Calculated properties

CuHgO<sub>2</sub> (space group P2<sub>1</sub>/c, no. 14) | r²SCAN | largest atomic magnetic moment 0.61 Bohr magnetons | saturation magnetisation μ_0M_s 0.00 T | lowest energy among non-FM spin configurations, referenced to FM -26 meV per magnetic atom
olivine-type LiO<sub>4</sub>ScSi | HSE | volume per atom 10.7 Å³ per atom [experiment: volume 10.70 Å³/atom (diffraction)]
Mn(NH3)2I2 (space group Pbam) | r²SCAN | r²SCAN-calculated μ_0M_s 0.00 T
CsCu<sub>2</sub>NbSe<sub>4</sub> (space group Ama2, no. 40) | r2SCAN+rVV10 | net magnetic moment μ 0.00 μB per atom
Ag<sub>3</sub>O<sub>2</sub>Rb (space group Cmme, no. 67) | r²SCAN | mass density 5.17 g/cm^3 | E<sub>hull</sub> (compound itself excluded from the hull) 48 meV atom⁻¹ | atomization energy per atom 2.97 eV/atom
SrMn2O4 (space group Ama2) | r2SCAN+rVV10 | calculated smallest direct band-gap energy E<sub>g</sub>,dir 1.57 eV
B<sub>2</sub>BeCaRh<sub>2</sub> (space group Cmmm, no. 65) | GGA-PBE | mass density 6.52 g/cm^3 | E<sub>hull</sub> (compound itself excluded from the hull) 164 meV atom⁻¹ | atomization energy per atom 5.32 eV/atom | D(E<sub>F</sub>) 0.39 per eV per atom
O<sub>6</sub>P<sub>2</sub>Zn (space group C2, no. 5) | r²SCAN | mass density 2.45 g/cm^3 | E<sub>hull</sub> (compound itself excluded from the hull) 44 meV atom⁻¹ | atomization energy per atom 4.98 eV/atom [experiment: O6P2Zn (amorphous): density 2.88 g/cm³ (melt-quenched glass)]
CuInS<sub>4</sub>Si (space group I-4, no. 82) | r²SCAN | net magnetic moment μ 0.00 μB per atom
Be<sub>2</sub>F<sub>7</sub>Sc (space group R-3, no. 148) | r²SCAN | mass density 2.12 g/cm^3 | E<sub>hull</sub> (compound itself excluded from the hull) 10 meV atom⁻¹ | atomization energy per atom 5.57 eV/atom
BeF<sub>4</sub>Mn (space group I-42m, no. 121) | r2SCAN+U | largest atomic magnetic moment 4.33 Bohr magnetons | saturation magnetisation μ_0M_s 0.00 T | lowest energy among non-FM spin configurations, referenced to FM -10 meV per magnetic atom
Rb2KTaSe4 (space group P-1), non-spin-polarized | r²SCAN | volume per atom 38.1 Å³ per atom
rhombohedral Sb<sub>2</sub>Te<sub>3</sub>, gap: HSE06, wavelength: 589, thickness: 500 | an independent-particle absorption spectrum (r2SCAN+D4, shifted to HSE06's gap) | calculated absorption onset relative to the band gap 0.15 eV | polarization anisotropy of the absorption onset 0.03 eV | α(589 nm) 116.67 per μm | photovoltaic efficiency limit for an absorber thickness of 500 nm 13.0 % | index of refraction at 589 nm 5.81 | optical anisotropy Δn (589 nm) 2.386 [experiment: refractive index 9 (trigonal)]
AgCsTe (space group P6<sub>3</sub>/mmc, no. 194) | r²SCAN | E<sub>f</sub> -0.79 eV/atom
As<sub>2</sub>EuNi<sub>2</sub> (space group P4/nmm, no. 129) | GGA-PBE | largest atomic magnetic moment 6.64 Bohr magnetons | saturation magnetisation μ_0M_s 0.00 T | magnitude of the spin polarization at the Fermi level 0.0 % | lowest energy among non-FM spin configurations, referenced to FM -8.3 meV per magnetic atom
Ba2N2(CN2) (space group P2/c) | r2SCANh | largest atomic magnetic moment 0.28 Bohr magnetons | saturation magnetisation μ_0M_s 0.00 T | lowest energy among non-FM spin configurations, referenced to FM -287 meV per magnetic atom
Al<sub>2</sub>O<sub>8</sub>PV (space group I-4, no. 82) | r2SCAN+U | E<sub>f</sub> -2.85 eV/atom
BeCaO<sub>4</sub>Si (space group I-4, no. 82) | GGA-PBE | E<sub>f</sub> -2.92 eV/atom
Sr2FeO3Cl (space group P4/nmm) | r²SCAN | volume per atom 15.8 Å³ per atom [experiment: volume 15.72 Å³/atom (diffraction)]
CaF<sub>6</sub>Sr<sub>2</sub> (space group P3<sub>1</sub>12, no. 151) | r²SCAN | net magnetic moment μ 0.00 μB per atom
Cs3Fe2Cl9 (space group P-3m1) | r2SCAN+rVV10 | mass density 3.62 g/cm^3 | E<sub>hull</sub> (compound itself excluded from the hull) 27 meV atom⁻¹ | atomization energy per atom 3.47 eV/atom
KMn<sub>5</sub>O<sub>10</sub> (space group I4/m, no. 87) | r2SCAN+U | E<sub>f</sub> -1.96 eV/atom
Co<sub>16</sub>Ge<sub>7</sub>Nb<sub>6</sub> (space group Fm-3m, no. 225) | r²SCAN | net magnetic moment μ 0.00 μB per atom
SrMn2Sb2 (space group I4/mmm), double counting: following, kelvin: 600 | PBEsol+DMFT at 600 K | DMFT magnetic-ion character of the band-edge states (lesser of the two edge values, 0 if there is no gap or a broad band defines it) 16 %